Computed values

HSE06+D3 run on aragonite-type strontium carbonate finished: volume = 12.7 Å³/atom; vs experiment: volume = 12.95 Å³/atom (diffraction)
DFT (r2SCAN) run on Ge4Hf3Ni4 [#71] finished: volume = 14.7 Å³/atom
DFT (r2SCAN) run on hexagonal bismuth phosphate [#152] finished: volume = 15.3 Å³/atom; vs experiment: volume = 15.08 Å³/atom (diffraction)
r2SCAN+rVV10 run on Al4O15Sr6Y2 [#5] finished: volume = 14.2 Å³/atom
r2SCAN+U run on BaCaV2O7 [Pnma] finished: volume = 15.1 Å³/atom
r2SCAN+rVV10 run on AsK2Te3 [#14] finished: volume = 37.6 Å³/atom
DFT (r2SCAN) run on cubic antiperovskite Ba3OSn finished: volume = 32.7 Å³/atom; vs experiment: volume = 32.34 Å³/atom (diffraction)
r2SCAN+rVV10 run on Na3Cd4 [Immm] finished: volume = 23.6 Å³/atom
DFT (r2SCAN) run on CGaW2 [#194] finished: volume = 13.2 Å³/atom
DFT (r2SCAN) run on La2I3Cl3 [P-6] finished: volume = 32.6 Å³/atom
DFT (r2SCAN) run on Al2CS [#164] finished: volume = 15.9 Å³/atom
hybrid DFT (HSE06) run on Ca3O12PbTi4 [#6] finished: volume = 11.5 Å³/atom
DFT (r2SCAN) run on CrO6Y3 [#148] finished: volume = 13.4 Å³/atom
hybrid DFT (HSE06) run on α-bismuth ferrite finished: volume = 12.6 Å³/atom; vs experiment: volume = 12.48 Å³/atom (diffraction)
hybrid DFT (HSE06) run on CrMgO4V [#74] finished: volume = 10.5 Å³/atom
r2SCAN+rVV10 run on ClDyO3Sn [#12] finished: volume = 15.9 Å³/atom
rev-vdW-DF2 run on alpha-titanium aluminum carbide 312 finished: volume = 12.6 Å³/atom
DFT (r2SCAN) run on F5RbTh [#57] finished: volume = 16.5 Å³/atom
r2SCAN+rVV10 run on Ga3O3(AsO4) [R3m] finished: volume = 11.5 Å³/atom
r2SCAN+U run on Cu2Nd4O7 [#12] finished: volume = 14.8 Å³/atom
r2SCAN+U run on MnNiO7P2 [#5] finished: volume = 10.9 Å³/atom
DFT (r2SCAN) run on AlCCo2La2 [#71] finished: volume = 19.2 Å³/atom
hybrid DFT (HSE06) run on Hf3GeO8 [I-42m] finished: volume = 10.8 Å³/atom
r2SCAN+rVV10 run on AuGeTe [#29] finished: volume = 23.2 Å³/atom
r2SCAN0 run on Ca(BrO3)2·H2O [#14] finished: volume = 12.7 Å³/atom
DFT (r2SCAN) run on Cd3I3P [#36] finished: volume = 36.8 Å³/atom
r2SCAN+rVV10 run on AgCsTe3Zr [#63] finished: volume = 33.1 Å³/atom
DFT (r2SCAN) run on potassium zirconate (K2ZrO3) [#62] finished: volume = 17.8 Å³/atom; vs experiment: volume = 18.20 Å³/atom (diffraction)
r2SCANh run on Ba2O8Sn3 [#12] finished: volume = 16.1 Å³/atom
DFT (r2SCAN) run on InPt6Zn [#123] finished: volume = 15.5 Å³/atom
DFT (r2SCAN) run on calcium tellurate (CaTeO4) [#60] finished: volume = 13.8 Å³/atom; vs experiment: CaTeO4 (Pna21): volume = 16.87 Å³/atom (293 K, diffraction)
DFT (r2SCAN) run on Cu3Ru4O12 [Im-3] finished: volume = 10.4 Å³/atom